First-principles data

HP-bismuth sesquioxide in P31c, No. 159
functional: r²SCAN+rVV10
mean atomic volume: 15.5 A^3/atom
experiment: Bi2O3 (P-421c): volume = 16.88 Å³/atom (diffraction)

Fe3IrSi4 in R3, No. 146
functional: r²SCAN
mean atomic volume: 11.7 A^3/atom

TaCo2B2 in C2/m, No. 12
functional: r²SCAN
mean atomic volume: 9.7 A^3/atom

Na2Sr(SO4)2 in R-3m, No. 166
functional: r²SCAN
mean atomic volume: 12.2 A^3/atom

Sc4Ir3 in R-3m, No. 166
functional: r²SCAN
mean atomic volume: 18.6 A^3/atom

Pb5Bi2S8 in C2/m, No. 12
functional: r²SCAN+rVV10
mean atomic volume: 26.2 A^3/atom

Ca5Y3Mn3Ti5O24 in P1, No. 1
functional: r²SCAN
mean atomic volume: 11.2 A^3/atom

CaCrF5 in C2/c, No. 15
functional: r²SCANh
mean atomic volume: 14.0 A^3/atom
experiment: volume = 14.11 Å³/atom (diffraction)

Ca2Ni6P5 in I4/mmm, No. 139
functional: r²SCAN
mean atomic volume: 13.5 A^3/atom

matlockite-type strontium chloride fluoride in P4/nmm, No. 129
functional: r²SCAN
mean atomic volume: 19.8 A^3/atom
experiment: volume = 19.74 Å³/atom (diffraction)

Rb2AsS3 in C2/m, No. 12
functional: r²SCAN+rVV10
mean atomic volume: 33.4 A^3/atom

CsK(OH)2 in P21, No. 4
functional: r²SCAN+rVV10
mean atomic volume: 15.8 A^3/atom

RbInTe2 in R-3m, No. 166
functional: r²SCAN+rVV10
mean atomic volume: 35.1 A^3/atom

GeI2Br2 in C2/c
functional: r²SCAN+rVV10
mean atomic volume: 38.1 A^3/atom

Na8Al6Si6O25 in P23, No. 195
functional: HSE
mean atomic volume: 15.7 A^3/atom

orthorhombic perovskite strontium hafnium oxide in Pnma, No. 62
functional: r²SCAN
mean atomic volume: 13.7 A^3/atom